DFT results

Measurements on PtSn2 (Fm-3m) find a volume of 22.25 Å³/atom (diffraction). fluorite-type PtSn2 [Fm-3m] was studied in DFT (PBE), where its volume equals 23.4 Å^3/atom.

Measurements on CsF (Fm-3m) at ambient pressure find a volume of 27.11 Å³/atom (diffraction). Within PET-MAD-S 1.6+D3(BJ) (machine-learned potential), NaCl-type caesium fluoride (under 4 GPa pressure) is found to have a volume of 23.8 Å^3/atom.

Within PW91, L10 TiGa [No. 123] is found to have a volume of 15.8 Å^3/atom.

When Cs2TeCl6 (Fm-3m) is measured, the volume is 31.65 Å³/atom (diffraction). vacancy-ordered double perovskite cesium hexachlorotellurate(IV) was studied in DFT (r2SCAN), where its volume equals 32.7 Å^3/atom.

Experimentally, Sn (I41/amd) has a volume of 27.06 Å³/atom (298 K, diffraction). Within DFT (r2SCAN), beta-elemental tin is found to have a volume of 27.6 Å^3/atom.

In experiments on CaCN2 (R-3m), the volume is 14.54 Å³/atom (diffraction). calcium carbodiimide [No. 166] was studied in optB88-vdW, where its volume equals 14.5 Å^3/atom.

Within PET-OMAD-S (machine-learned potential), LaPd2Pb [No. 123] is found to have a volume of 21.7 Å^3/atom.

Measurements on Ti3Pt (Pm-3n) find a volume of 15.91 Å³/atom (diffraction). Within DFT (LDA), Ti3Pt [No. 223] is found to have a volume of 15.0 Å^3/atom.

Measurements on SiC (R3m) find a volume of 10.36 Å³/atom (diffraction). carborundum [No. 65] was studied in PBE+D3(BJ), where its volume equals 14.3 Å^3/atom.

Experiment gives unstrained OsB2 (Pmmn) a volume of 9.14 Å³/atom (diffraction). orthorhombic osmium diboride [No. 59] (+1.2% isotropic strain within the (010) plane) was studied in DFT (r2SCAN), where its volume equals 9.3 Å^3/atom.

Measurements on GeTe (Fm-3m) find a volume of 27.27 Å³/atom (diffraction). alpha-germanium(II) telluride [No. 160] was studied in DFT (PBEsol), where its volume equals 26.2 Å^3/atom.

As measured, unstrained NiS (P63/mmc) has a volume of 13.71 Å³/atom (300 K, diffraction). α-nickel sulphide (-0.8% [1-100] uniaxial strain) was studied in DFT (r2SCAN), where its volume equals 13.2 Å^3/atom.

When TaC (Fm-3m) is measured, the volume is 11.04 Å³/atom (diffraction). Within SevenNet-l3i5 (machine-learned potential), rock-salt TaC [Fm-3m] is found to have a volume of 11.2 Å^3/atom.

infinite-layer CaCuO2 (under 20 GPa pressure) was studied in DFT (PBE), where its volume equals 10.6 Å^3/atom.

Measurements on LuB2 (P6/mmm) find a volume of 11.26 Å³/atom (diffraction). Within DFT (PBEsol), AlB2-type lutetium diboride is found to have a volume of 10.9 Å^3/atom.

CdZnS2 [No. 186] was studied in Stillinger-Weber (force field), where its volume equals 22.2 Å^3/atom.

AlBNP [No. 156] (under 8 GPa pressure) was studied in WC, where its volume equals 11.0 Å^3/atom.

Ag2AlInTe4 [I-4] was studied in DFT (LDA), where its volume equals 30.6 Å^3/atom.

Experimentally, unstrained GaAs (F-43m) has a volume of 22.59 Å³/atom (diffraction). cubic gallium monoarsenide (-1.5% isotropic strain within the (001) plane) was studied in DFT (PBEsol), where its volume equals 22.3 Å^3/atom.

Ca6AsP2I3 [C2/m] was studied in DFT (PBEsol), where its volume equals 29.0 Å^3/atom.

Heusler LiPd2Ge [Fm-3m] was studied in DFT (PBEsol), where its volume equals 13.4 Å^3/atom.

Within PET-OMAD-S (machine-learned potential), B2 ScCd is found to have a volume of 21.1 Å^3/atom.

Within PET-MAD-S 1.6 (machine-learned potential), InGaN2 [No. 115] is found to have a volume of 13.4 Å^3/atom.

In experiments on TiAg (P4/mmm), the volume is 17.17 Å³/atom (diffraction). TiAg [No. 129] was studied in DFT (PBEsol), where its volume equals 16.4 Å^3/atom.